* Ti2Rh2AsP in P-4m2: optB86b-vdW enthalpy of formation -0.91 eV/atom
* HfTi2Ru3Al6 in #44: HSE06 enthalpy of formation -0.66 eV/atom
* Hg7Se6Te in #160, with the lattice vectors of Cd7Se6Te: PBEsol lowest q = 0 optical phonon frequency ν_opt (minus sign if imaginary) 12.42 cm-1
* MgCd4Se5 in I-4: PET-OMAD-S (machine-learned potential) (remark: without LO-TO splitting) ω_max(Γ) 270 cm-1
* double perovskite Ba2MgWO6 in Fm-3m: LDA volume 12.8 Å³ per atom [measured: volume 13.35 Å³/atom (diffraction)]
* YZrF6 in #225, under uniaxial strain of +1.5% in the [110] direction, other dimensions fixed: PET-OMAD-S (machine-learned potential) energy difference ΔE with respect to the unstrained lattice 1.603 meV per atom, σ (uniaxial, tension positive) 1.743 GPa
* WTiRu2C4 in #25: SCAN+rVV10 D(E) averaged from about 0.2 eV below to about 0.2 eV above E_F 0.254 states/eV per atom
* RbScC2O6 in #148: r²SCAN calculated bandgap 4.01 eV
* Mg2Zn3S4Te in #160: HSE06 unit-cell parameter a 3.990 Å, c lattice constant 49.70 Å, mass per unit volume 3.639 g/cc, average nearest-neighbor distance 2.406 Å, minimum distance from Te to its nearest neighbors 2.663 Å, maximum first-shell Te–neighbour separation r_max 2.770 Å
* NaAgF2 in #11, +1% uniaxial strain parallel to [100]: r²SCAN unit-cell parameter a 4.728 Å, cell length b 3.254 Å, c lattice constant 6.974 Å, mass per unit volume 5.246 g/cc, average nearest-neighbor distance 2.290 Å, minimum distance from Ag to its nearest neighbors 2.363 Å
* TaNO in I41md, -3% biaxial strain in the (001) plane: HSE06 calculated direct gap E_g,dir 3.309 eV [measured: unstrained TaNO (C2/m): smallest direct gap 2.59 eV (powder, optical)]
* CsIrS2 in #166: WC directionally averaged hole effective mass (harmonic mean) 0.729 m_e